Calculated properties

KScSn2O6 in P4/mmm was studied in PBEsol, where its cell volume per atom equals 12.8 Å^3/atom.
Within r2SCAN, Ti2CuAl in P4/mmm (+1% biaxial strain parallel to (001)) is found to have a cell volume per atom of 15.2 Å^3/atom.
SnGe3Se2Te2 in Pm was studied in LDA, where its cell volume per atom equals 25.1 Å^3/atom.
Within PET-OMat-S (machine-learned potential), InAlGa2S6 in Cm is found to have a cell volume per atom of 20.8 Å^3/atom.
Within LDA, PbTiO3 in R3m is found to have a cell volume per atom of 12.0 Å^3/atom. Measurements on PbTiO3 (P4mm) find a volume of 12.67 Å³/atom (158 K, diffraction).
Within PBE, Zn2Mn2N in Cmmm is found to have a cell volume per atom of 13.2 Å^3/atom.
Within CHGNet 0.3.0 (machine-learned potential), LiMoPO5 in Pnma is found to have a cell volume per atom of 11.7 Å^3/atom.
NaCuSe in P4/nmm (+2% axial strain in the [110] direction) was studied in r2SCAN, where its cell volume per atom equals 18.9 Å^3/atom. Measurements on unstrained NaCuSe (P4/nmm) find a volume of 19.11 Å³/atom (diffraction).
Fe2PtPd in Cmmm (at 2 GPa) was studied in PBEsol, where its cell volume per atom equals 13.3 Å^3/atom.
InBr in Pm-3m was studied in MACE-MPA-0 (machine-learned potential), where its cell volume per atom equals 33.6 Å^3/atom. Experiment gives InBr (Cmcm) a volume of 32.67 Å³/atom (diffraction).
Nb4Se3 in R-3m was studied in PBEsol, where its cell volume per atom equals 17.9 Å^3/atom.
Within MACE-MPA-0 (machine-learned potential), TaNb5N6 in Pmm2 (-2% uniaxial strain along [100]) is found to have a cell volume per atom of 10.8 Å^3/atom.
Within r2SCAN, lautite (CuAsS) in Pnma is found to have a cell volume per atom of 19.3 Å^3/atom. In the lab, it shows a volume of 19.35 Å³/atom (298 K, diffraction).
Within SevenNet-0 (machine-learned potential), YHF2 in P4/mmm is found to have a cell volume per atom of 21.0 Å^3/atom.
In5As2Sb3 in R3m was studied in PBEsol, where its cell volume per atom equals 32.5 Å^3/atom.
MgSiO3 in Ibam was studied in SevenNet-l3i5+D3(BJ) (machine-learned potential), where its cell volume per atom equals 14.1 Å^3/atom. In the lab, MgSiO3 (Pbca) shows a volume of 10.39 Å³/atom (diffraction).